DFT results

compound; space group; case; observed; method; remark; result
(10-14) MgHfN₂ surface; R-3m, #166; -; -; r²SCAN; -; ionization potential 4.2 eV
BaSc₂Cu₃; I4/mmm, #139; -; -; r²SCAN; -; "density 4.50 g cm⁻³; signed distance to the hull of all other phases (positive above) 170 meV atom⁻¹; cohesive energy per atom 3.67 eV/atom; electronic density of states at the Fermi level N(E_F) 0.90 per eV per atom"
Rh2B; I4/mcm; (211) surface; -; PBE; -; workfunction 5.2 eV
(0001) BaSrCu₄ surface; P6/mmm, #191; -; -; r²SCAN; -; surface energy σ 0.8 J/m^2
CsCaAl6Si2; P4/mmm; -; -; PBE; -; "density 2.69 g cm⁻³; signed distance to the hull of all other phases (positive above) 45 meV atom⁻¹; cohesive energy per atom 3.34 eV/atom; electronic density of states at the Fermi level N(E_F) 0.20 per eV per atom"
Ho₃RuPt₂; P4/mmm, #123; -; -; r²SCAN; 4f moments left out; magnetization M 0.0 μ_B/atom
(0001) NbAsS₂ surface; R-3m, #166; -; -; r2SCAN+rVV10; -; surface energy σ 0.2 J/m^2
Be₄TeSe₃; I-42m, #121; -; -; vdW-DF-cx; -; magnetization M 0.0 μ_B/atom
CaLu2Cu3Si3; P-6m2; (0001) surface; -; r²SCAN; -; workfunction 2.0 eV
(111) surface of copper strained by +2% and held at 400 °C under a pressure of 100 Pa; -; -; -; RPBE; counted from water less hydrogen; energy of O(ads) 0.95 eV
TlSmSe₂; R-3m, #166; -; TlSmSe2 (monoclinic): density = 6.94 g/cm³ (X-ray); r2SCAN+rVV10; -; "density 7.16 g cm⁻³; signed distance to the hull of all other phases (positive above) -49 meV atom⁻¹"
cubic Na₃SbSe₄; I-43m, #217; H interstitial (Hᵢ); -; the study of a defect (r2SCAN+rVV10, against HSE06's band edges, with one trapped carrier's self-interaction removed); -; defect formation enthalpy at mid-gap E_F under the growth conditions most favourable to the defect 1.40 eV
Li₂ZnSnO₄; I-4, #82; -; -; HSE06; -; computed energy band gap 3.6 eV
BaBiO2I; Cmcm; -; volume = 24.69 Å³/atom (diffraction); r²SCAN; -; volume per atom 26 Å^3/atom
(0001) Rb₂Sn₂O₃ surface; R-3m, #166; different surface termination; -; vdW-DF-cx; may be polar; surface energy σ 0.5 J/m^2
MnNiZn; I4mm, #107; -; -; r²SCAN; -; magnetization M 1.4 μ_B/atom
BaRh₄Ge₃; P4/mmm, #123; -; -; r²SCAN; -; magnetization M 0.0 μ_B/atom
HfRe₂; P6₃/mmc, #194; -; -; PBE; -; "density 17.58 g cm⁻³; signed distance to the hull of all other phases (positive above) -115 meV atom⁻¹; cohesive energy per atom 7.75 eV/atom; electronic density of states at the Fermi level N(E_F) 0.76 per eV per atom"
La2Mg3Ag; P4332; ion: H, by: interstitial; -; the learned potential PET-MAD (on structures that it relaxed and DFT didn't); -; "MLIP-predicted E_m(H_i) 0.17 eV; ML-potential 3D percolation barrier for interstitial H migration 0.18 eV"
Si: the Si(001) surface with 2 Cl and 1 O added, structure ccdd25; -; -; -; PBEsol; -; energy referenced to the starting point -1.28 eV
Hf₇N₈; R-3m, #166; -; -; r²SCAN; -; volume per atom 12 Å^3/atom
PbCu2SiS4; P3121; (0001) surface, against: CdTe; -; band alignment (HSE06, as a correction to r2SCAN+rVV10); -; "ΔE_c relative to CdTe (HSE06, most stable surface) 1.25 eV; HSE06 valence band offset (hole barrier) from CdTe at the most stable surface -0.53 eV; HSE06 limiting barrier height for carriers from CdTe -0.53 eV"
anti-bixbyite Be₃N₂; -; -; Be3N2 (Ia-3): band gap = 3.8 eV (film, ellipsometry); HSE06; -; computed minimum direct band gap 4.57 eV
high-temperature monoclinic BiPO₄; -; -; volume = 13.44 Å³/atom (diffraction); r2SCAN+rVV10; -; volume per atom 13 Å^3/atom